First-principles data

crystal & space group & system & method & remark & result & measured \\
\hline
SrH$_{2}$PbO$_{2}$Br$_{2}$ & Cm & - & DFT (PBEsol) & - & ε$_{s}$ 14.3 & - \\
Ni$_{2}$HfCa & P4/mmm & - & PET-OMat-S (machine-learned potential) & - & incompressibility 72 GPa & - \\
Ga$_{2}$AlGe & P4/mmm & - & PET-OMAD-S (machine-learned potential) & - & lowest optical phonon frequency at Γ (imaginary shown as negative) -40.55 1/cm & - \\
GaV$_{2}$C & R3m & - & hybrid DFT (HSE06) & - & formation energy from the elements -0.63 eV/atom & - \\
CaMgS$_{2}$ & R$\bar{3}$m & - & hybrid DFT (HSE06) & - & calculated direct gap E$_{g}$,dir 4.683 eV & - \\
Pb$_{3}$S$_{2}$BrCl & Cm & - & DFT (r2SCAN) & - & formation energy from the elements -0.93 eV/atom & - \\
MgCu2GeSe3Te & Cm & on the lattice of MgCu2SiSe3Te & DFT (PBEsol) & without LO-TO splitting & highest phonon wavenumber at q = 0 (without LO–TO splitting) 291 1/cm & - \\
ScInAl2N4 & P2/m & +1% biaxial strain in the (001) plane & OFR2 & - & V/N 10.3 Å³ per atom & - \\
chalcopyrite ZnSnP2 & I-42d & +1.5% uniaxial strain along [110] & PET-OMat-S (machine-learned potential) & - & orientation-averaged phonon thermal conductivity at 300 K 30.57 W m⁻¹ K⁻¹; lattice thermal conductivity perpendicular to the c axis at 300 K 30.19 W m⁻¹ K⁻¹; κ$_{ph}$ ∥ c at 300 K 31.32 W m⁻¹ K⁻¹; direction-averaged lattice contribution to the thermal conductivity at 300 K with every element isotopically pure 34.45 W m⁻¹ K⁻¹ & unstrained ZnSnP2 (I-42d): thermal conductivity = 4.2 W/(m K) (polycrystal, 300 K, flash thermal diffusivity) \\
Al$_{3}$Ga$_{2}$InAs$_{6}$ & Pmm2 & - & DFT (r2SCAN) & without LO-TO splitting & highest phonon wavenumber at q = 0 (without LO–TO splitting) 375 1/cm & - \\
TiTa2VC3 & R3m & - & r2SCAN+D3(BJ) & - & formation energy from the elements -0.72 eV/atom & - \\
Pt$_{2}$CaB$_{2}$C & I4/mmm & with the lattice vectors of SrPt$_{2}$B$_{2}$C & DFT (PBEsol) & - & basal-plane resistivity due to electron-phonon scattering at 300 K 20.54 μΩ·cm; ρ$_{c}$ (phonon-limited, 300 K) 19.33 μΩ·cm; electron-phonon coupling strength λ 0.253; electronic mean free path at T = 300 K 16.43 nm & - \\